Calculated properties

B2Hf2V [#127]
functional: r2SCAN
largest spin moment within a sphere: 1.88 μB
best other order less best altermagnet: -83 meV per magnetic atom

HfMn6Sn6 [#191]
functional: r2SCAN
largest spin moment within a sphere: 3.59 μB
best other order less best altermagnet: -131 meV per magnetic atom
lab value: ordered moment = 2.18 μB (powder, for Mn, 2 K, neutron diffraction)

Cu4Ni3Zn [#12]
functional: r2SCAN
largest spin moment within a sphere: 0.39 μB

gadolinium pyrogermanate [#227]
functional: r2SCAN
largest spin moment within a sphere: 6.80 μB
mean spin splitting in the top 1 eV of filled states: 0.041 eV
mean spin splitting in the bottom 1 eV of empty states: 0.053 eV
best other order less best altermagnet: 0.0 meV per magnetic atom